Calculated properties

ScAgS2 (P3m1) by GGA-PBEsol (remark: without LO-TO splitting) => highest-frequency Γ mode without LO–TO splitting 356 cm^-1
RhCuGa2 (I-4m2), on the lattice of CoCuGa2 by HSE => computed bandgap 0.00 eV
NaBaAs (F-43m) by PET-OMat-S (machine-learned potential) (remark: without LO-TO splitting) => highest-frequency Γ mode without LO–TO splitting 130 cm^-1
monoclinic RbLiZnS₂ (C2/c) by r2SCAN+SOC => formation energy from the elements -1.31 eV/atom
monoclinic CdMg₃ZnS₂Te₃ (Cm) by r2SCAN+rVV10 => mean atomic volume 28.0 A^3/atom
NaSc2BiO6 (R3) by LDA (remark: doubtful) => hole effective mass mh* harmonically averaged over directions 5.015 m_e
V10InGa (C2/m), -2% biaxial strain in the (100) plane by GGA-PBEsol => min. optical phonon freq. at Γ (imag. as negative) 88.28 cm^-1
monoclinic TaOBr₂I (C2/m) by SevenNet-l3i5+D3(BJ) (machine-learned potential) => mean atomic volume 27.3 A^3/atom
orthorhombic SrSnO₂ (Pmmn) by r²SCAN (remark: doubtful) => effective mass of electrons 0.68 m_e
rhombohedral K₃TaSeTe₃ (R3m), +0.8% strain applied along the [11̄00] axis by MACE-MPA-0 (machine-learned potential) (remark: without LO-TO splitting) => highest-frequency Γ mode without LO–TO splitting 271 cm^-1
rock-salt magnesium selenide (Fm3̄m), (110) in-plane biaxial strain of +3% by HSE => computed min. direct gap 3.027 eV; vs measured: unstrained MgSe (zincblende, F-43m): band gap 4.0 eV
hexagonal ZrTa₂SiC₂ (P6₃mc), at the lattice parameters of ZrTa₂AlC₂ by HISS => computed bandgap 0.00 eV
MgInGa4O8 (F-43m) by MACE-MPA-0 (machine-learned potential) => min. optical phonon freq. at Γ (imag. as negative) 113.8 cm^-1
Sc4Y3N7 (R3m) by r²SCAN => hole effective mass mh* harmonically averaged over directions 0.403 m_e
monoclinic Li₂BiAsO₆ (C2) by sX-LDA => mean atomic volume 10.4 A^3/atom
tetragonal CaSnN₂ (I4̄2d) by HSE => computed bandgap 2.39 eV; vs measured: CaSnN2 (R-3m): band gap 2.3 eV (UV-vis diffuse reflectance)